DFT results

Mg₃Zn₂O₅ in R3̄m, +0.8% biaxial strain in the (0001) plane
functional: rigid-ion Morse (force field)
cell volume per atom: 9.4 Å^3/atom

K₂YO₆Br in Fm3̄m
functional: vdW-DF-cx
cell volume per atom: 13.2 Å^3/atom

AuCdI3 in C2/m
functional: rVV10
cell volume per atom: 35.7 Å^3/atom

SbS2 in C2/m, -1% biaxial strain in the (001) plane
functional: r2SCAN+D3(BJ)
cell volume per atom: 22.9 Å^3/atom

VIr in P2₁/m
functional: LDA
remark: doubtful
cell volume per atom: 13.3 Å^3/atom
measured: VIr (P4/mmm): volume = 13.79 Å³/atom (diffraction)

CV₂ in P3̄m1, -2.4% uniaxial strain along [11-20]
functional: r2SCAN
cell volume per atom: 10.6 Å^3/atom
measured: unstrained CV2 (Pbcn): volume = 10.99 Å³/atom (diffraction)

Mg₂PtSi in P6₃/mmc
functional: LDA
cell volume per atom: 16.4 Å^3/atom
measured: volume = 16.73 Å³/atom (diffraction)

Bi₂Te₃ in Cm
functional: PET-OMAD-S+D3(BJ) (machine-learned potential)
cell volume per atom: 32.0 Å^3/atom
measured: Bi2Te3 (R-3m): volume = 33.95 Å³/atom (diffraction)

InAlGa2As4 in Amm2
functional: PBEsol
cell volume per atom: 24.0 Å^3/atom

AuAg4 in I4/m, at 5 GPa
functional: mBEEF
cell volume per atom: 16.6 Å^3/atom

V₃W₂Al in P4/mmm
functional: WC
cell volume per atom: 14.3 Å^3/atom

Cs₂SeCl₄Br₂ in I4/mmm, -3% biaxial strain in the (001) plane
functional: PET-OMat-S (machine-learned potential)
cell volume per atom: 34.2 Å^3/atom

CaAg₂SiSe₂S₂ in C2
functional: HSE06
cell volume per atom: 23.3 Å^3/atom

Pb2ZrNbO6 in R3m
functional: PBEsol
cell volume per atom: 13.8 Å^3/atom

Sn2SSeTe2 in P3m1
functional: rVV10
cell volume per atom: 28.5 Å^3/atom

PtCd in P4/mmm
functional: PBEsol
cell volume per atom: 16.6 Å^3/atom

Zn₂Si in Fm3̄m, +2% biaxial strain in the (001) plane
functional: r2SCAN+D4
cell volume per atom: 16.6 Å^3/atom

TiNb₂Fe₂Pd in I4mm
functional: PBEsol
cell volume per atom: 14.1 Å^3/atom

Sr₂Ca₂Mg₂P₂BiSb in Cm
functional: r2SCAN
cell volume per atom: 29.0 Å^3/atom

MgSi₂ in R3̄m
functional: LDA
cell volume per atom: 18.5 Å^3/atom

B₂NP in P3m1, at 16 GPa
functional: SCAN
cell volume per atom: 8.2 Å^3/atom

HfNiBi in F-43m, +3% biaxial strain in the (110) plane
functional: r2SCAN
cell volume per atom: 20.6 Å^3/atom

MoAg₃ in Pmmm
functional: PET-OMat-S (machine-learned potential)
cell volume per atom: 17.2 Å^3/atom

BiSbIn₂S₆ in Pm
functional: PBEsol
cell volume per atom: 24.7 Å^3/atom